Computed values

According to r2SCAN+U, CeB4O6(OH)2Cl [Cc] has a pressure coefficient of the highest-frequency mode of 0.2 cm-1/GPa, a mode Grüneisen parameter of the highest-frequency phonon of 0.01, a lowest Grüneisen parameter among modes from 50 cm-1 upward of -0.13 and an elastic bulk modulus of 79 GPa. In the lab, MoP2 (Cmc21) shows a bulk modulus of 238 GPa (equation-of-state fit to compression data). According to DFT (r2SCAN), molybdenum diphosphide [Cmc21] has a pressure coefficient of the highest-frequency mode of 3.5 cm-1/GPa, a mode Grüneisen parameter of the highest-frequency phonon of 1.17, a lowest Grüneisen parameter among modes from 50 cm-1 upward of 0.81 and an elastic bulk modulus of 180 GPa. At the DFT (r2SCAN) level, Ti4TaC5 [I4/m] shows a pressure coefficient of the highest-frequency mode of 3.1 cm-1/GPa, a mode Grüneisen parameter of the highest-frequency phonon of 1.23, a lowest Grüneisen parameter among modes from 50 cm-1 upward of 1.23 and an elastic bulk modulus of 278 GPa. As measured, Sr3(PO4)2 (R-3m) has a bulk modulus of 89.5 GPa (powder, room-temperature synchrotron XRD in multianvil press to 20 GPa). At the DFT (r2SCAN) level, α-Sr3(PO4)2 [R-3m] shows a pressure coefficient of the highest-frequency mode of 4.4 cm-1/GPa, a mode Grüneisen parameter of the highest-frequency phonon of 0.39, a lowest Grüneisen parameter among modes from 50 cm-1 upward of 0.26 and an elastic bulk modulus of 96 GPa. According to r2SCAN+rVV10, SnF4 [I4/mmm] has a pressure coefficient of the highest-frequency mode of 1.6 cm-1/GPa, a mode Grüneisen parameter of the highest-frequency phonon of 0.11, a lowest Grüneisen parameter among modes from 50 cm-1 upward of -0.6 and an elastic bulk modulus of 45 GPa. In experiments on As2S3 (P21/c), the bulk modulus is 13.3 GPa (monoclinic alpha (orpiment), 300 K, high-pressure powder XRD). According to r2SCAN+rVV10, orpiment (arsenious sulfide) [P21/c] has a pressure coefficient of the highest-frequency mode of -0.5 cm-1/GPa, a mode Grüneisen parameter of the highest-frequency phonon of -0.02, a lowest Grüneisen parameter among modes from 50 cm-1 upward of -0.19 and an elastic bulk modulus of 15 GPa. According to r2SCAN+rVV10, AgCuHgGeSe4 [I-4] has a pressure coefficient of the highest-frequency mode of 5.9 cm-1/GPa, a mode Grüneisen parameter of the highest-frequency phonon of 1.36, a lowest Grüneisen parameter among modes from 50 cm-1 upward of 0.1 and an elastic bulk modulus of 62 GPa. At the DFT (r2SCAN) level, HfMoP [P-62m] shows a pressure coefficient of the highest-frequency mode of 3.4 cm-1/GPa, a mode Grüneisen parameter of the highest-frequency phonon of 1.80, a lowest Grüneisen parameter among modes from 50 cm-1 upward of 1.26 and an elastic bulk modulus of 215 GPa. At the r2SCAN+rVV10 level, Ba2SiSe4 [P21/m] shows a pressure coefficient of the highest-frequency mode of 7.3 cm-1/GPa, a mode Grüneisen parameter of the highest-frequency phonon of 0.52, a lowest Grüneisen parameter among modes from 50 cm-1 upward of 0.1 and an elastic bulk modulus of 31 GPa. At the r2SCAN+rVV10 level, dehydroxylated pyrophyllite (Al2Si4O11) [P-1] shows a pressure coefficient of the highest-frequency mode of 0.2 cm-1/GPa, a mode Grüneisen parameter of the highest-frequency phonon of 0.01, a lowest Grüneisen parameter among modes from 50 cm-1 upward of -4.8 and an elastic bulk modulus of 43 GPa. At the DFT (r2SCAN) level, Ba4Zr3O10 [I4/mmm] shows a pressure coefficient of the highest-frequency mode of 7.4 cm-1/GPa, a mode Grüneisen parameter of the highest-frequency phonon of 1.46, a lowest Grüneisen parameter among modes from 50 cm-1 upward of -0.56 and an elastic bulk modulus of 138 GPa. At the r2SCAN+rVV10 level, CuHg2AlSe4 [I-4] shows a pressure coefficient of the highest-frequency mode of 8.0 cm-1/GPa, a mode Grüneisen parameter of the highest-frequency phonon of 1.40, a lowest Grüneisen parameter among modes from 50 cm-1 upward of -0.1 and an elastic bulk modulus of 63 GPa. At the DFT (r2SCAN) level, EuZnSbF [P4/nmm] shows a pressure coefficient of the highest-frequency mode of 5.8 cm-1/GPa, a mode Grüneisen parameter of the highest-frequency phonon of 1.17, a lowest Grüneisen parameter among modes from 50 cm-1 upward of 0.8 and an elastic bulk modulus of 51 GPa. When LaFeO3 (Pnma) is measured, the bulk modulus is 170 GPa (powder, 290 K, high-pressure neutron diffraction to 5.5 GPa). According to r2SCAN+U, rhombohedral LaFeO3 [R-3c] has a pressure coefficient of the highest-frequency mode of 6.1 cm-1/GPa, a mode Grüneisen parameter of the highest-frequency phonon of 1.60, a lowest Grüneisen parameter among modes from 50 cm-1 upward of 0.32 and an elastic bulk modulus of 180 GPa. At the DFT (r2SCAN) level, NiRhAs [P4/nmm] shows a pressure coefficient of the highest-frequency mode of 2.1 cm-1/GPa, a mode Grüneisen parameter of the highest-frequency phonon of 1.47, a lowest Grüneisen parameter among modes from 50 cm-1 upward of 1.4 and an elastic bulk modulus of 205 GPa. According to DFT (r2SCAN), Pd5GaP [P4/mmm] has a pressure coefficient of the highest-frequency mode of 3.9 cm-1/GPa, a mode Grüneisen parameter of the highest-frequency phonon of 2.12, a lowest Grüneisen parameter among modes from 50 cm-1 upward of 2.01 and an elastic bulk modulus of 180 GPa. Experiment gives HfC (Fm-3m) a bulk modulus of 241 GPa (298 K). According to DFT (r2SCAN), rock salt hafnium(IV) carbide [Fm-3m] has a pressure coefficient of the highest-frequency mode of 3.8 cm-1/GPa, a mode Grüneisen parameter of the highest-frequency phonon of 2.22, a lowest Grüneisen parameter among modes from 50 cm-1 upward of 2.22 and an elastic bulk modulus of 245 GPa. At the r2SCAN+U level, schafarzikite-type MnSb2O4 shows a pressure coefficient of the highest-frequency mode of 5.6 cm-1/GPa, a mode Grüneisen parameter of the highest-frequency phonon of 0.36, a lowest Grüneisen parameter among modes from 50 cm-1 upward of -3.4 and an elastic bulk modulus of 47 GPa. According to r2SCAN+rVV10, ordered W0.25Mo0.75S2 [P-6m2] has a pressure coefficient of the highest-frequency mode of 3.0 cm-1/GPa, a mode Grüneisen parameter of the highest-frequency phonon of 0.26, a lowest Grüneisen parameter among modes from 50 cm-1 upward of 0.17 and an elastic bulk modulus of 41 GPa. According to DFT (r2SCAN), Hf3Cu4Si4 [Immm] has a pressure coefficient of the highest-frequency mode of 4.2 cm-1/GPa, a mode Grüneisen parameter of the highest-frequency phonon of 1.72, a lowest Grüneisen parameter among modes from 50 cm-1 upward of 1.5 and an elastic bulk modulus of 163 GPa. Measurements on SnSe (Pnma) find a bulk modulus of 31.1 GPa (alpha-SnSe, GeS type, orthorhombic Pnma, synchrotron powder XRD in DAC). According to r2SCAN+rVV10, α-SnSe [Pnma] has a pressure coefficient of the highest-frequency mode of 0.5 cm-1/GPa, a mode Grüneisen parameter of the highest-frequency phonon of 0.07, a lowest Grüneisen parameter among modes from 50 cm-1 upward of -0.8 and an elastic bulk modulus of 29 GPa. According to DFT (r2SCAN), C15 YFe2 [Fd-3m] has a pressure coefficient of the highest-frequency mode of 1.7 cm-1/GPa, a mode Grüneisen parameter of the highest-frequency phonon of 0.83, a lowest Grüneisen parameter among modes from 50 cm-1 upward of 0.83 and an elastic bulk modulus of 94 GPa. According to DFT (r2SCAN), pyrite-type osmium diselenide has a pressure coefficient of the highest-frequency mode of 2.5 cm-1/GPa, a mode Grüneisen parameter of the highest-frequency phonon of 1.55, a lowest Grüneisen parameter among modes from 50 cm-1 upward of 1.07 and an elastic bulk modulus of 171 GPa. According to DFT (r2SCAN), La2SiO4(CO3) [P-1] has a pressure coefficient of the highest-frequency mode of 6.6 cm-1/GPa, a mode Grüneisen parameter of the highest-frequency phonon of 0.50, a lowest Grüneisen parameter among modes from 50 cm-1 upward of -1.1 and an elastic bulk modulus of 110 GPa. According to DFT (r2SCAN), Ti2Rh6B [Fm-3m] has a pressure coefficient of the highest-frequency mode of 4.2 cm-1/GPa, a mode Grüneisen parameter of the highest-frequency phonon of 1.57, a lowest Grüneisen parameter among modes from 50 cm-1 upward of 1.57 and an elastic bulk modulus of 251 GPa. According to DFT (r2SCAN), BiInO3 [Pnma] has a pressure coefficient of the highest-frequency mode of 6.6 cm-1/GPa, a mode Grüneisen parameter of the highest-frequency phonon of 1.74, a lowest Grüneisen parameter among modes from 50 cm-1 upward of -0.14 and an elastic bulk modulus of 148 GPa. Experimentally, Mg2SiO4 (Pnma) has a bulk modulus of 128 GPa (forsterite, ultrasonic). According to DFT (r2SCAN), forsterite (dimagnesium silicate) has a pressure coefficient of the highest-frequency mode of 5.2 cm-1/GPa, a mode Grüneisen parameter of the highest-frequency phonon of 0.68, a lowest Grüneisen parameter among modes from 50 cm-1 upward of 0.03 and an elastic bulk modulus of 130 GPa. According to DFT (r2SCAN), orthorhombic perovskite gadolinium orthogallate has a pressure coefficient of the highest-frequency mode of 6.1 cm-1/GPa, a mode Grüneisen parameter of the highest-frequency phonon of 1.76, a lowest Grüneisen parameter among modes from 50 cm-1 upward of 0.42 and an elastic bulk modulus of 196 GPa. At the DFT (r2SCAN) level, Mo2GaC MAX phase shows a pressure coefficient of the highest-frequency mode of 5.2 cm-1/GPa, a mode Grüneisen parameter of the highest-frequency phonon of 1.71 and an elastic bulk modulus of 202 GPa. At the DFT (r2SCAN) level, Li10B14O25Cl2 [F23] shows a pressure coefficient of the highest-frequency mode of 6.7 cm-1/GPa, a mode Grüneisen parameter of the highest-frequency phonon of 0.52, a lowest Grüneisen parameter among modes from 50 cm-1 upward of 0.05 and an elastic bulk modulus of 107 GPa. According to DFT (r2SCAN), ordered Sr0.5Ca0.5CO3 [Pmc21] has a pressure coefficient of the highest-frequency mode of 4.8 cm-1/GPa, a mode Grüneisen parameter of the highest-frequency phonon of 0.24, a lowest Grüneisen parameter among modes from 50 cm-1 upward of -3.3 and an elastic bulk modulus of 76 GPa. At the DFT (r2SCAN) level, VGe2 [P6222] shows a pressure coefficient of the highest-frequency mode of 3.5 cm-1/GPa, a mode Grüneisen parameter of the highest-frequency phonon of 1.76, a lowest Grüneisen parameter among modes from 50 cm-1 upward of 0.6 and an elastic bulk modulus of 143 GPa.